Computed values

Compound; Symmetry; Case; Functional; Atomic volume [Å^3/atom]; experiment
Mg4Co2GeO8; P3m1; -; r2SCAN+U; 9.9; -
Sr3CoPtO5; C2/c, #15; -; r2SCAN+U; 14.5; -
Mo2O3; Ia-3, #206; -; r2SCAN+U; 12.4; -
Na3RhF6; C2/m, #12; -; r2SCAN; 14.3; -
Ca7Fe2O9; Imm2; -; r2SCAN+U; 13.2; -
Y(OH)Se; P63mc, #186; -; r2SCAN+rVV10; 16.0; -
Ra2PbSn2S5; P-1, #2; -; r2SCAN+rVV10; 28.9; -
GeAs2Te4; R-3m, #166; -; r2SCAN+rVV10; 28.0; -
layered perovskite Li2La2Ti3O10; -; -; PBEsol; 11.3; -
TiMnP; P-62m, #189; spin-restricted; r2SCAN; 12.3; -
LiNO3·3H2O; Cmcm; -; r2SCAN+D4; 8.8; volume = 9.26 Å³/atom (diffraction)
LiMnRuBr6; P-31c, #163; -; r2SCAN+U+rVV10; 24.0; -
TlB6; Pm-3m, #221; -; r2SCAN; 10.9; -
GaCrO3; R-3; -; r2SCAN+U; 9.7; -
cubic pyrochlore AgSbO3; -; -; r2SCAN+rVV10; 13.5; volume = 13.44 Å³/atom (298 K, diffraction)
β-RuP4; P-1, #2; -; r2SCAN; 15.6; volume = 15.44 Å³/atom (diffraction)
LiTlSe2; P-4m2, #115; -; r2SCAN; 27.2; -
YFe2S4; P-1; -; r2SCAN; 21.8; -
CsFeO2; Ima2, #46; -; HSE06; 18.6; -
KNi2Sn5As3; R3m, #160; -; r2SCAN; 23.9; -
VPd2; Immm, #71; -; PBE; 14.5; volume = 14.18 Å³/atom (diffraction)
K2LiNiH6; Fm-3m, #225; -; PBE; 11.8; -
RbCuHf2Te5; P21/m; -; r2SCAN; 33.6; -
LiBC3; Cmmm, #65; -; PBEsol; 8.6; -